Computed values

Calculations on Al4NAs2Sb (I-42m, tetragonal) (under 0.5 GPa pressure) with WC yield a calculated smallest direct gap of 1.041 eV. Calculations on In2AlN3 (P-3m1, trigonal) (under biaxial strain of +0.8% in the (0001) plane) with DFT-PBEsol yield a calculated smallest direct gap of 1.130 eV. With WC, we obtain for PbSi7C8 (P-4m2) a calculated smallest direct gap of 0.670 eV. With r2SCAN0+SOC, we obtain for SbRhF6 (R-3) a calculated smallest direct gap of 4.723 eV. With HSEsol, we obtain for wurtzite CdTe (P63mc) a calculated smallest direct gap of 1.551 eV. Experiment gives CdTe (P63mc) a band gap of 1.47 eV (film, UV-Vis absorption). Calculations on BaCa2P2 (P-3m1) (+1.5% uniaxial strain along [11-20]) with DFT-PBEsol yield a calculated smallest direct gap of 1.398 eV. Calculations on Cd2CuInS4 (I-42m, tetragonal) (with the lattice vectors of Mg2CuInS4) with DD-r2SCANH yield a calculated smallest direct gap of 1.730 eV. With DFT-r2SCAN, we obtain for MgAg2SnTe4 (I-4, tetragonal) (+1.2% strain applied along the [100] axis) a calculated smallest direct gap of 0.634 eV. With GW (G0W0 from r2SCAN), we obtain for Hf3PtS7Te (R3m, rhombohedral) a calculated smallest direct gap of 1.488 eV. With TASK, we obtain for Ga3AlN4 (I-42m, tetragonal) (under biaxial strain of +1.2% in the (001) plane) a calculated smallest direct gap of 3.435 eV. Experiment gives Ga3AlN4 (alloy, P63mc) a band gap of 3.95 eV (film, 106 nm, 300 K, spectroscopic ellipsometry). With DFT-r2SCAN, we obtain for Y3Sc2Ga2N7 (R-3m) a calculated smallest direct gap of 1.417 eV. With DFT-HSE06, we obtain for ZnSnAs2 (P-4m2, tetragonal) a calculated smallest direct gap of 0.435 eV and an energy per atom referenced to the I-42d structure of 5.45 meV atom⁻¹. In experiments on ZnSnAs2 (I-42d), the band gap is 0.75 eV. Calculations on Mg2Hg2ZnS5 (R3m, rhombohedral) (biaxially strained by -2.25% in the (11-20) plane, cell otherwise fixed) with DFT-HSE06 yield a calculated smallest direct gap of 1.554 eV, an E_strained − E_unstrained of 10.85 meV atom⁻¹ and a mean biaxial stress (tension positive) of -3.435 GPa. Calculations on In2GaAl3N6 (P31m, trigonal) with DFT-HSE06 yield a calculated smallest direct gap of 2.719 eV. Calculations on rock-salt CaO (Fm-3m, cubic) (uniaxial [110] strain of +3%, laterally clamped) with DFT-HSE06 yield a calculated smallest direct gap of 5.598 eV. As measured, unstrained CaO (Fm-3m) has a smallest direct gap of 7.08 eV (assigned to Γ though others put the least direct gap at X, at an unstated temperature). Calculations on Ga3Al2P3As2 (R3m, rhombohedral) with HSEsol yield a calculated smallest direct gap of 2.048 eV. Calculations on MgSe (P42/mnm, tetragonal) (under biaxial strain of +1.6% in the (100) plane) with M06 yield a calculated smallest direct gap of 4.334 eV. When unstrained MgSe (zincblende, F-43m) is measured, the band gap is 4.0 eV. With DFT-HSE06, we obtain for ZnHgTeSe (Cm) a calculated smallest direct gap of 0.659 eV and a hole eff. mass (directional harmonic avg.) of 0.148 m_e. With DFT-r2SCAN, we obtain for CdZn3Se3Te (R3m) (on the lattice of MgZn3Se3Te) a calculated smallest direct gap of 1.093 eV. Calculations on ZnMg4Se2Te3 (I-4m2, tetragonal) with DFT-HSE06 yield a calculated smallest direct gap of 2.503 eV. Calculations on GaAl2P2As (P3m1) (at 2 GPa) with evGW@r2SCAN yield a calculated smallest direct gap of 3.037 eV. Calculations on Ge5Si3 (Cm, monoclinic) with B3LYP+SOC yield a calculated smallest direct gap of 1.428 eV. Calculations on Na4LiI5 (R-3m, rhombohedral) with DFT-HSE06 yield a calculated smallest direct gap of 4.735 eV. With DFT-HSE06, we obtain for GaAl3As2PSb (Pm, monoclinic) (biaxially strained by +1% in the (001) plane, cell otherwise fixed) a calculated smallest direct gap of 0.909 eV, an E_strained − E_unstrained of 2.564 meV atom⁻¹ and a mean biaxial stress (tension positive) of 1.688 GPa. Calculations on InNbO4 (C2/m, monoclinic) (with the lattice vectors of GaNbO4) with MS-PBEl yield a calculated smallest direct gap of 4.226 eV. With MGGAC, we obtain for Mg2Hg2SSe3 (P3m1, trigonal) a calculated smallest direct gap of 1.261 eV. Calculations on Na4BaP2 (R-3m, rhombohedral) with evGW@r2SCAN yield a calculated smallest direct gap of 2.053 eV. Calculations on Rb2TiCl6 (R-3, rhombohedral) (with the lattice vectors of Rb2ZrCl6) with DSH yield a calculated smallest direct gap of 5.769 eV. Calculations on AgBiOSe (P4/nmm, tetragonal) with rMGGAC yield a calculated smallest direct gap of 1.268 eV. Calculations on Zr2CN4 (P-3m1, trigonal) with DFT-HSE06 yield a calculated smallest direct gap of 3.340 eV and a hole eff. mass (directional harmonic avg.) of 2.156 m_e. With r2SCANh, we obtain for CdHgSeTe (I212121) a calculated smallest direct gap of 0.598 eV. With BLYP, we obtain for MoN2 (Fd-3m, cubic) a calculated smallest direct gap of 0.197 eV.